## BaCu(CO3)F2 (Pbcm)
r2SCAN, with a whole hole results
absorption cross-section at the first O K-edge peak with a full core hole: 0.672 Mb
O K-edge first-peak energy with a full core hole: 533.35 eV
energy of the first inflection in the oxygen K-edge XANES in the full core-hole (FCH) approximation: 531.1 eV
energy of the strongest O K-edge peak (full core hole): 538.9 eV

## CsCrV2O7 (cesium chromium vanadium oxide) (No. 13)
r2SCAN+U results
r2SCAN+U BTE phonon MFP at 50% thermal conductivity accumulation at room temperature: 13.8 nm
four-phonon scattering fraction for heat-carrying modes at room temperature from the Boltzmann transport equation with r2SCAN+U: 7.6 %

## MgZnSeS(11-20) surface (No. 156)
r2SCAN+rVV10 results
ionization potential: 6.19 eV

## Cu4TiTe4 (I-42m)
r2SCAN+rVV10 results
κ_lat along the a axis at room temperature from the phonon Boltzmann equation in r2SCAN: 4.95 W/(m K)
BTE-calculated b-direction phonon thermal conductivity κph at room temperature in r2SCAN: 4.95 W/(m K)
c-axis phonon thermal conductivity κph at room temperature (Boltzmann transport equation, r²SCAN meta-GGA): 4.07 W/(m K)
phonon mean free path at 50% cumulative lattice thermal conductivity at room temperature (BTE, r2SCAN): 116.8 nm
direction-averaged phonon thermal conductivity of the isotopically pure crystal at room temperature from the Boltzmann transport equation with r2SCAN: 4.70 W/(m K)
relative weight of four-phonon processes in the scattering of heat-conducting phonons at room temperature from r2SCAN with van der Waals interactions: 10.5 %

## Ag2TeSe2 (No. 12)
r2SCAN+rVV10, from the optical spectrum results
intraband plasma energy ħω_p: 3.19 eV

## Mg5Cd6 intermetallic (No. 65), (151) surface
r2SCAN results
WF: 3.89 eV

## Sb4O5Cl2 (No. 14)
r2SCAN+rVV10 results
mass density: 4.98 g/cm³
E_hull (compound itself excluded from the hull): -5 meV per atom
E_coh: 3.95 eV per atom
experiment: density = 5.01 g/cm³

## Ca5Au2N4 (P4/ncc), (110) surface
r2SCAN results
γ_surf: 0.98 J/m²

## Cu3PSe2S2 (No. 31)
r2SCAN, for one domain at 0 K results
absolute value of the piezoelectric charge constant d33 along the c axis: 1.8 pC/N

## Na2SnS3 (Cmc21)
r2SCAN results
average volume per atom: 27.1 Å3/atom

## SrLaMgRuO6 (No. 7)
r2SCAN results
maximum local magnetic moment: 1.55 μB
magnetisation μ0M: 0.00 T
energetic preference for ferromagnetism over the lowest-lying alternative ordering: -28 meV per magnetic atom

## La3Al5O12 (lanthanum aluminum oxide) (No. 230)
r2SCAN results
mass density: 5.18 g/cm³
E_hull (compound itself excluded from the hull): 70 meV per atom
E_coh: 6.66 eV per atom

## Mg2MnWO6 (R3), start: HSE06
spin-polarised G₀W₀@HSE06 results
onset of empty d states above EC in HSE06-based G0W0: 0.00 eV

## Cs2MnTe2 (cesium manganese telluride) (No. 72)
r2SCAN results
average volume per atom: 44.3 Å3/atom
experiment: volume = 43.20 Å³/atom (diffraction)

## K3SbO4(10-1) surface (No. 13)
r2SCAN results
ionization potential: 4.11 eV

## Nb2VC2 (niobium vanadium carbide) (No. 12)
r2SCAN results
mass density: 7.09 g/cm³
E_hull (compound itself excluded from the hull): 39 meV per atom
E_coh: 7.16 eV per atom
DOS at the Fermi level: 0.41 per eV per atom